Computed values

- tetragonal Ag2GaBS4 (space group I-4, #82), (100) facet, 13.7 Å film: HISS theoretical minimum direct band gap 2.835 eV
- tetragonal ordered PbS0.5Se0.5 (space group P4/nmm, #129), (101) facet, 12.3 Å film: TASK theoretical minimum direct band gap 1.684 eV [lab value: bulk PbS0.5Se0.5 (alloy, Fm-3m): band gap = 0.33 eV (300 K)]
- monoclinic ordered Zr0.5Ti0.5S2 (space group P2/m, #10), free-standing 2D crystal, 2 layers: HSE06+D3 theoretical minimum direct band gap 1.242 eV, directional harmonic mean hole mass ⟨1/mh*⟩⁻¹ 0.227 m_e
- YLuO3 (space group R3c), (11-20) surface, 5.7 Å film: WC theoretical minimum direct band gap 3.781 eV
- orthorhombic Cu2GeS3 (space group Fdd2, #43), (010) facet, 16.7 Å film: HSE12s theoretical minimum direct band gap 1.589 eV [lab value: bulk Cu2GeS3 (Cc): band gap = 1.65 eV (powder, 295 K, quantum-efficiency edge)]
- Cd2Zn3STe4 (space group R3m), (11-20) surface, 4.3 Å film: HSE06 theoretical minimum direct band gap 3.134 eV
- trigonal La3BiSe2 (space group P-3m1, #164), (10-10) facet, 3.8 Å film: HSE06 (remark: doubtful) theoretical minimum direct band gap 0.656 eV
- HgTlCl, (100) thin film, about 9 Å thick (on the ordered crystal's own axes), with F for the outermost Cl: PBEsol theoretical minimum direct band gap 1.915 eV